DFT results

Q: What does r²SCAN give for Mg4Pt15Sn (No. 123)?
A: The plasma frequency is 4.35 eV, the rms Fermi velocity is 3.68 ×10⁵ m/s, the resistivity times mean free path is 10.7 ×10⁻¹⁶ Ω m², the lowest plasma frequency is 3.21 eV, the highest plasma frequency is 4.82 eV and the resistivity times mean free path along best axis is 8.77 ×10⁻¹⁶ Ω m².

Task: estimate the r2SCAN+rVV10 result for NaZr2AsTe2 (R-3m).
Answer: plasma frequency 3.05 eV, rms Fermi velocity 5.34 ×10⁵ m/s, resistivity times mean free path 30.3 ×10⁻¹⁶ Ω m², lowest plasma frequency 0.92 eV, highest plasma frequency 3.67 eV and resistivity times mean free path along best axis 20.8 ×10⁻¹⁶ Ω m²

Task: estimate the r²SCAN result for Ca2YMg9 (No. 166).
Answer: plasma frequency 4.16 eV, rms Fermi velocity 5.64 ×10⁵ m/s, resistivity times mean free path 17.0 ×10⁻¹⁶ Ω m², lowest plasma frequency 4.10 eV, highest plasma frequency 4.28 eV and resistivity times mean free path along best axis 16.0 ×10⁻¹⁶ Ω m²

Q: What does r²SCAN give for Ca3Pt2Ge4 (No. 12)?
A: The plasma frequency is 3.20 eV, the rms Fermi velocity is 4.62 ×10⁵ m/s, the resistivity times mean free path is 23.9 ×10⁻¹⁶ Ω m², the lowest plasma frequency is 2.56 eV, the highest plasma frequency is 3.89 eV and the resistivity times mean free path along best axis is 17.5 ×10⁻¹⁶ Ω m².

Task: estimate the r²SCAN result for WC-type VN (P-6m2).
Answer: plasma frequency 1.63 eV, rms Fermi velocity 2.99 ×10⁵ m/s, resistivity times mean free path 62.5 ×10⁻¹⁶ Ω m², lowest plasma frequency 1.49 eV, highest plasma frequency 1.69 eV and resistivity times mean free path along best axis 57.5 ×10⁻¹⁶ Ω m²
In experiments on VN (Fm-3m), the plasma energy is 6.4 eV (film, 300 nm, spectroscopic ellipsometry).

Q: What does r²SCAN give for ZrMnNiSi2 (No. 119)?
A: The plasma frequency is 1.93 eV, the rms Fermi velocity is 2.06 ×10⁵ m/s, the resistivity times mean free path is 29.4 ×10⁻¹⁶ Ω m², the lowest plasma frequency is 1.76 eV, the highest plasma frequency is 2.25 eV and the resistivity times mean free path along best axis is 23.9 ×10⁻¹⁶ Ω m².

Q: What does r²SCAN give for SrMgAgAu2 (No. 119)?
A: The plasma frequency is 5.31 eV, the rms Fermi velocity is 8.25 ×10⁵ m/s, the resistivity times mean free path is 15.6 ×10⁻¹⁶ Ω m², the lowest plasma frequency is 4.99 eV, the highest plasma frequency is 5.89 eV and the resistivity times mean free path along best axis is 13.8 ×10⁻¹⁶ Ω m².

Task: estimate the r²SCAN result for BaZnAm2S5 (I4/mcm).
Answer: plasma frequency 0.75 eV, rms Fermi velocity 0.93 ×10⁵ m/s, resistivity times mean free path 88.6 ×10⁻¹⁶ Ω m², lowest plasma frequency 0.68 eV, highest plasma frequency 0.87 eV and resistivity times mean free path along best axis 64.8 ×10⁻¹⁶ Ω m²

Q: What does r2SCAN+rVV10 give for La8Bi4SbTe3 (No. 166)?
A: The plasma frequency is 3.49 eV, the rms Fermi velocity is 6.53 ×10⁵ m/s, the resistivity times mean free path is 26.8 ×10⁻¹⁶ Ω m², the lowest plasma frequency is 3.47 eV, the highest plasma frequency is 3.53 eV and the resistivity times mean free path along best axis is 26.6 ×10⁻¹⁶ Ω m².

Q: What does r²SCAN give for LuPdZn (No. 189)?
A: The plasma frequency is 3.99 eV, the rms Fermi velocity is 4.05 ×10⁵ m/s, the resistivity times mean free path is 14.8 ×10⁻¹⁶ Ω m², the lowest plasma frequency is 3.49 eV, the highest plasma frequency is 4.83 eV and the resistivity times mean free path along best axis is 9.59 ×10⁻¹⁶ Ω m².

Q: What does r²SCAN give for Nb5Ge3B (No. 193)?
A: The plasma frequency is 3.32 eV, the rms Fermi velocity is 3.60 ×10⁵ m/s, the resistivity times mean free path is 17.4 ×10⁻¹⁶ Ω m², the lowest plasma frequency is 3.27 eV, the highest plasma frequency is 3.42 eV and the resistivity times mean free path along best axis is 16.4 ×10⁻¹⁶ Ω m².

Q: What does r²SCAN give for DyMgAg (No. 189)?
A: The plasma frequency is 3.76 eV, the rms Fermi velocity is 4.17 ×10⁵ m/s, the resistivity times mean free path is 15.9 ×10⁻¹⁶ Ω m², the lowest plasma frequency is 3.05 eV, the highest plasma frequency is 4.87 eV and the resistivity times mean free path along best axis is 9.09 ×10⁻¹⁶ Ω m².

Q: What does r2SCAN+rVV10 give for Pt2Bi5 (No. 15)?
A: The plasma frequency is 3.56 eV, the rms Fermi velocity is 5.38 ×10⁵ m/s, the resistivity times mean free path is 22.5 ×10⁻¹⁶ Ω m², the lowest plasma frequency is 3.39 eV, the highest plasma frequency is 3.88 eV and the resistivity times mean free path along best axis is 19.7 ×10⁻¹⁶ Ω m².

Q: What does r²SCAN give for Rh4Zn3Sn (P4/mmm)?
A: The plasma frequency is 5.57 eV, the rms Fermi velocity is 7.43 ×10⁵ m/s, the resistivity times mean free path is 12.7 ×10⁻¹⁶ Ω m², the lowest plasma frequency is 5.26 eV, the highest plasma frequency is 5.71 eV and the resistivity times mean free path along best axis is 12.3 ×10⁻¹⁶ Ω m².

Task: estimate the r2SCAN+rVV10 result for La3As2 (No. 166).
Answer: plasma frequency 1.73 eV, rms Fermi velocity 3.35 ×10⁵ m/s, resistivity times mean free path 57.6 ×10⁻¹⁶ Ω m², lowest plasma frequency 0.95 eV, highest plasma frequency 2.01 eV and resistivity times mean free path along best axis 42.9 ×10⁻¹⁶ Ω m²

Q: What does r²SCAN give for BaCa3Ag2 (C2/m)?
A: The plasma frequency is 2.63 eV, the rms Fermi velocity is 3.57 ×10⁵ m/s, the resistivity times mean free path is 27.7 ×10⁻¹⁶ Ω m², the lowest plasma frequency is 2.44 eV, the highest plasma frequency is 2.86 eV and the resistivity times mean free path along best axis is 24.3 ×10⁻¹⁶ Ω m².